Computed values

Within DFT (LDA), L21 VFe2Al is found to have a lowest zone-centre optic mode frequency (negative when imaginary) of 244.4 cm-1.
Within DFT (PBE), niccolite (NiAs) is found to have a mean atomic volume of 14.5 Å³ per atom. When it is measured, the volume is 14.07 Å³/atom (diffraction).
CsPbBr2Cl [P4/mmm] (+2% biaxial strain in the (110) plane, other dimensions held) was studied in DFT (PBE), where its E_strain equals 4.155 meV per atom and its average of the two in-plane principal stresses (tension taken as positive) equals 0.815 GPa.
Within DFT (PBEsol), In2AsSb [P3m1] is found to have a computed electronic band gap of 0.00 eV. Measurements on InAs0.50Sb0.50 (alloy, zinc blende, F-43m) find a band gap of 0.11 eV (film, 5 K, magneto-infrared transmission).
Within DFT (PBEsol), cubic Li3Sb [Fm-3m] (-2.4% biaxial strain in the (111) plane) is found to have an effective mass of electrons of 0.37 m_e.
ScAlO3 perovskite [Pnma] (-2.4% biaxial strain in the (001) plane) was studied in DFT (PBE), where its low-frequency dielectric constant equals 19.8.
tetragonal NiCuAl2 [P4/mmm] (+2.4% biaxial strain in the (001) plane) was studied in PW91, where its mean atomic volume equals 12.9 Å³ per atom.
Within PET-OMAD-S (machine-learned potential), WMoO6 [Cmmm] is found to have a mean atomic volume of 15.0 Å³ per atom.